Computed values

Ga₄NP₂As [P3m1] / PBEsol / computed electronic band gap: 0.00 eV
Hf₃Pd₂NiGaAl₂, (010) thin film, thickness ≈ 12 Å, indexed as {10-10} in the underlying hexagonal cell, Pt substituted for the outermost Pd / HSE06 / computed electronic band gap: 0.00 eV
Sr₂TiPtO₆ [I4/m], (100)-oriented surface, 8.2 Å thick / r2SCAN / computed electronic band gap: 0.30 eV
TiIr₂RhAl₄ [R3̄m], (112̄0)-oriented surface, 8.5 Å thick / HSE06 (remark: not the ground state) / computed electronic band gap: 0.00 eV
Rb₂PbSnGeSe₄ [Cm] / rMS-RPBEl / computed electronic band gap: 0.98 eV
Ta₂Co₃Sn [P6₃/mmc], (101̄0)-oriented surface, 4.3 Å thick / HSE06 / computed electronic band gap: 0.00 eV
In₂Ga₂BAs₅ [I4̄m2] / HISS / computed electronic band gap: 0.90 eV
CsRb₄Br₅ [I4/mmm] / HSE06 / computed electronic band gap: 5.35 eV
LaNbO₄ [Cmc2₁], (010)-oriented surface, 14.6 Å thick / HSE06 / computed electronic band gap: 4.48 eV; vs experimental value: bulk LaNbO4 (monoclinic fergusonite, C2/c): band gap = 4.35 eV (powder, UV-vis diffuse reflectance)
Sc₂IrCoGa₄ [Amm2], (010)-oriented surface, 6.1 Å thick / HSE06 / computed electronic band gap: 0.00 eV
Zr₄NiCu [P4/mcc] / HISS+SOC / computed electronic band gap: 0.00 eV
CoNi3 [P-6m2], (11-20) surface, 7.4 Å film / HSEsol / computed electronic band gap: 0.00 eV
Ba2Sr2P2O [I4/mmm], (100) surface, 4.8 Å film / sX-LDA / computed electronic band gap: 0.83 eV
TiCu₃Ag₅ [Imm2] / HSE06 / computed electronic band gap: 0.00 eV
LaY₂ScIn₄ [R3̄m] / HSE06 / computed electronic band gap: 0.00 eV
2H-ZnS / r2SCAN / computed electronic band gap: 2.80 eV; vs experimental value: band gap = 3.91 eV (2H, 2 K, gap at Gamma)
Pb₂Cd₂Sn₄TeS₇ [Cm] / r2SCAN / computed electronic band gap: 0.00 eV
MoTe₂ [P6₃mc], freestanding sheet, 3 monolayers / r²SCAN+rVV10 / computed electronic band gap: 1.05 eV; vs experimental value: MoTe2 (P63/mmc): optical gap = 1.1 eV (monolayer, direct)
Pb₂HgS₃ [C2/m], (010)-oriented surface, 14.8 Å thick / mTASK / computed electronic band gap: 1.48 eV
Ba₂AgSi [R3m], (112̄0)-oriented surface, 6.8 Å thick / HSE06 / computed electronic band gap: 0.00 eV
Nb₂Si [I4/mcm], (100)-oriented surface, 9.2 Å thick / HSE06 / computed electronic band gap: 0.00 eV
BaCuAs [I41md], (110) surface, 6.2 Å film / HSE06 / computed electronic band gap: 1.17 eV
NiAsO4 [I41md], (110) surface, 13.2 Å film / GAM (remark: doubtful: the gap is so narrow that the bands may be crossed or inverted) / computed electronic band gap: 0.02 eV
BaNd₂CoO₅ [Immm] / mTASK / computed electronic band gap: 0.61 eV